GaIn₂Sb₃ (space group P3m1, trigonal) by DFT-r2SCAN -> N(E) within ~0.4 eV of E_F 0.055 states/eV per atom
PbInPd₆ (space group P4/mmm, tetragonal) by MACE-MPA-0 (machine-learned potential) -> mixing energy relative to Pd₃In and Pd₃Pb in the Pm3̄m structure -5.706 meV/atom
AlB₃N₄ (space group P4̄3m, cubic) by DFT-PBE -> mean atomic volume 7.1 Å3/atom
(112̄0) NbHfCN surface (space group R3m, rhombohedral), 9.6 Å film by DFT-PBE -> E_vac − E_F 3.34 eV
(100) MnP-type nickel monogermanide surface, 8.1 Å film by DFT (LDA) -> surface energy σ 2.26 J m⁻²
AlZr₃, thin (111)-oriented layer, about 8 Å thick, with Tl for the outermost Al by DFT-PBEsol -> E_vac − E_F 4.17 eV
bcc strontium by DFT (LDA) -> mean atomic volume 46.3 Å3/atom [observed: Sr (Fm-3m): volume = 56.32 Å³/atom (diffraction)]
Sc₂Ge₂S₅ (space group P3̄m1, trigonal), zirconium dopant on a scandium site (Zr_Sc), 1 in 8 by rSCAN (remark: doubtful) -> total spin magnetic moment of the cell 0.984 μ_B, maximum local spin moment 0.275 μ_B
SrCdSnH2 (space group P3m1), (11-20) surface, 9.5 Å film by RPBE -> surface energy σ 0.37 J m⁻²
diamond-cubic Ge (space group Fd-3m) by DFT-PBE -> mean atomic volume 24.0 Å3/atom [observed: volume = 22.64 Å³/atom (298 K, diffraction)]
SnRuSr₂O₆ (space group I4/m, tetragonal), nitrogen dopant on an oxygen site (N_O) (4-fold site), 16.7% N by DFT-PBE (remark: not the ground state) -> cell length a 5.675 Å, c-axis length 8.241 Å, ⟨d⟩ from the doped site to its 2 NNs 1.996 Å, change in average atomic volume 0.553 %
TeSe3 (space group Im-3m) by DFT-PBEsol (remark: doubtful: the cell and its end members may not have kept one structure) -> mixing enthalpy (reference states: Te and Se, both in space group Pm3̄m) 7.646 meV/atom
(100) orthorhombic magnesium germanium nitride surface, 5.5 Å film by DFT-PBEsol -> ionisation energy 4.98 eV
ZrO2 (space group Pca21), (100) surface, 10.5 Å film by PW91 (remark: doubtful: it includes the strain energy of another functional's geometry) -> surface energy σ 1.15 J m⁻² [observed: ZrO2 (amorphous): mean surface energy = 0.5 J/m² (surface in air, drop solution calorimetry)]
ZrHfSe₄, 2D sheet by DFT-r2SCAN -> ionisation energy 5.82 eV
(110) lead monotelluride surface (space group Fm3̄m, cubic), 4.5 Å film by r2SCAN+rVV10 -> surface energy σ 0.33 J m⁻²
Cd₂SSe (space group P4̄m2, tetragonal), neutral sulfur vacancy defect (Vac_S), under +3% of biaxial strain in the (001) plane, 32-atom cell, from the pure elements by DFT-PBEsol -> formation energy E_f 2.88 eV
post-perovskite magnesium metagermanate (space group Cmcm, orthorhombic) by DFT-PBEsol -> theoretical widest DOS gap near the Fermi level E_F 2.766 eV, theoretical ε(lowest unoccupied) − ε(highest occupied) 2.766 eV [observed: MgGeO3 (Pbca): optical gap = 5.68 eV (polycrystal, 295 K, diffuse reflectance)]
A15 PtNb₃ by r2SCAN+rVV10 -> mean atomic volume 17.4 Å3/atom [observed: volume = 17.16 Å³/atom (diffraction)]
YCI, neutral antisite yttrium on the iodine sublattice (Y_I) in a sheet, 24-atom cell by DFT-PBE (remark: doubtful) -> E_vac − E_F 4.40 eV
(110) Ti₄ZrN₅ surface (space group I4/mmm, tetragonal), 6.4 Å film by DFT (LDA) -> ⟨d_NN⟩ 2.037 Å, slab thickness d between the centres of the outermost atoms 4.594 Å, shortest nearest-neighbor distance 1.952 Å
(100) RuMoRbAs₂ surface (space group I4̄m2, tetragonal), 3.9 Å film by DFT-PBEsol (remark: doubtful: it includes the strain energy of another functional's geometry) -> surface energy σ 1.13 J m⁻²
ZnCo₂Fe (space group P4/mmm, tetragonal) by DFT-PBE (remark: without LO-TO splitting) -> highest-frequency Γ mode without LO–TO splitting 273 1/cm
WZrSe₂Te₂ (space group P3m1, trigonal), vanadium dopant on a zirconium site, 1 in 4 by rev-vdW-DF2 -> N(E) within ~0.4 eV of E_F 0.417 states/eV per atom, spin polarization near the Fermi level 10.86 %, total spin magnetic moment of the cell 2.144 μ_B, maximum local spin moment 1.449 μ_B
rock salt zinc monoxide by DFT-r2SCAN (remark: doubtful: it includes the strain energy of another functional's geometry) -> ΔE_f -1.55 eV per atom [observed: ZnO (hexagonal, P63mc): formation enthalpy = -348 kJ/mol (293 K)]
Al₃In₂As₅ (space group Cm, monoclinic), sulfur dopant on an arsenic site (S_As) (site 2 of 3), 1 in 15 by DFT-PBEsol (remark: doubtful) -> energy of substitution 0.13 eV
(110) Pd₂GeSi surface (space group P4/mmm, tetragonal), 8.6 Å film by DFT-PBEsol -> theoretical band gap 0.00 eV
low cristobalite (silicon(IV) oxide), (001) facet, 7.1 Å film by DFT-PBE -> ⟨d_NN⟩ 1.599 Å, slab thickness d between the centres of the outermost atoms 6.319 Å, shortest nearest-neighbor distance 1.533 Å
(110) chalcopyrite zinc germanium diarsenide surface (space group I4̄2d, tetragonal), 4.1 Å film by DFT-PBEsol -> theoretical band gap 1.03 eV [observed: bulk ZnGeAs2 (chalcopyrite, I-42d): band gap = 1.15 eV (300 K)]
(112̄0) Si₃CGe₂ surface (space group P3m1, trigonal), 7.2 Å film by DFT (LDA) -> ⟨d_NN⟩ 2.125 Å, slab thickness d between the centres of the outermost atoms 6.759 Å, shortest nearest-neighbor distance 1.809 Å
Cu2InAl3 (space group Fmm2) by DFT-PBE -> mean atomic volume 16.3 Å3/atom
GeSn₃O₈ (space group Immm, orthorhombic) by HSE06@PBE -> theoretical widest DOS gap near the Fermi level E_F 2.790 eV, theoretical ε(lowest unoccupied) − ε(highest occupied) 2.790 eV